Simulation summary

Ba2ScNbO6 (space group P4/mmm), at 7.5 GPa; r²SCAN; lattice constant a: 4.058 Å; lattice constant c: 8.161 Å; density: 6.284 g/cm³; mean distance to the nearest neighbour: 2.146 Å; mean distance from the Sc site to its 6 nearest neighbours: 2.071 Å
barium calcium gold silicide (BaCaAu2Si2) (space group Pmm2), -3% axial strain in the [001] direction; PBEsol; lattice constant a: 4.285 Å; lattice constant b: 4.674 Å; lattice constant c: 7.215 Å; density: 7.210 g/cm³; mean distance to the nearest neighbour: 2.708 Å; shortest distance from Ca to its first shell of neighbours: 3.281 Å
potassium magnesium iron fluoride (K3MgFe2F9) (space group Cmmm); PBE+U; lattice constant a: 5.780 Å; lattice constant b: 5.904 Å; lattice constant c: 12.52 Å
lautite (CuAsS), (001)-plane biaxial strain: -1%; r²SCAN; lattice constant a: 11.23 Å; lattice constant b: 3.732 Å; lattice constant c: 5.472 Å; density: 4.941 g/cm³; mean distance to the nearest neighbour: 2.264 Å; shortest distance from Cu to its first shell of neighbours: 2.269 Å; vs lab value: CuAsS (Pnma): a = 11.356, b = 3.754, c = 5.453 Å (diffraction, on the paper's own axes); unstrained CuAsS (lautite, Pna21): density = 4.9 g/cm³ (measured)
α-Ga2O3 (space group R-3c), at a pressure of 2 GPa; PBEsol; lattice constant a: 4.993 Å; lattice constant c: 13.41 Å; density: 6.452 g/cm³; mean distance to the nearest neighbour: 1.926 Å; mean distance from the Ga site to its 6 nearest neighbours: 2.000 Å; vs lab value: Ga2O3 (α, D5_1 type, R-3c) at ambient pressure: a = 4.96, c = 13.42 Å; Ga2O3 (α, R-3c) at ambient pressure: density = 6.48 g/cm³ (293 K)
antifluorite K2Te; LDA; lattice constant a: 7.940 Å; density: 2.731 g/cm³; mean distance to the nearest neighbour: 3.438 Å; vs lab value: a = 8.152 Å (antifluorite), density = 2.51 g/cm³ (fluorite, X-ray)
lead tin selenide (Pb4SnSe5) (space group I4/mmm), (001)-plane biaxial strain: -1.2%; PBEsol; lattice constant a: 4.240 Å; lattice constant c: 30.46 Å; density: 8.140 g/cm³; mean distance to the nearest neighbour: 2.995 Å; shortest distance from Sn to its first shell of neighbours: 2.987 Å; longest distance from Sn to its first shell of neighbours: 2.998 Å
CdMn3Te4 (space group P-3m1), at 1.5 GPa; PBE; lattice constant a: 4.125 Å; lattice constant c: 13.15 Å; density: 6.750 g/cm³; mean distance to the nearest neighbour: 2.874 Å; shortest distance from Te to its first shell of neighbours: 2.847 Å; longest distance from Te to its first shell of neighbours: 3.018 Å
Ge3Si3C (space group Cm), -1% axial strain in the [001] direction; PBEsol; lattice constant a: 12.35 Å; lattice constant b: 3.691 Å; lattice constant c: 11.06 Å; density: 4.155 g/cm³; mean distance to the nearest neighbour: 2.136 Å; shortest distance from Si to its first shell of neighbours: 1.917 Å
intermetallic Li2Mg4CoAu (space group R-3m), +2.4% axial strain in the [0001] direction; PBEsol; lattice constant a: 4.497 Å; lattice constant c: 22.75 Å; density: 4.590 g/cm³; mean distance to the nearest neighbour: 2.736 Å; shortest distance from Li to its first shell of neighbours: 2.724 Å; longest distance from Li to its first shell of neighbours: 3.219 Å
InTaAs2Cl2 (space group Pm); PBE+D3(BJ); lattice constant a: 5.998 Å; lattice constant b: 3.617 Å; lattice constant c: 7.102 Å; density: 5.579 g/cm³; mean distance to the nearest neighbour: 2.549 Å; β of the conventional cell: 93.81 °
copper mercury tin selenide (Cu2HgSnSe4) (space group I-4); PBE; lattice constant a: 5.881 Å; lattice constant c: 11.86 Å; density: 6.173 g/cm³; mean distance to the nearest neighbour: 2.495 Å; shortest distance from Cu to its first shell of neighbours: 2.431 Å; longest distance from Cu to its first shell of neighbours: 2.453 Å; vs lab value: Cu2HgSnSe4 (tetragonal, I-42m): density = 6.47 g/cm³ (experimental density)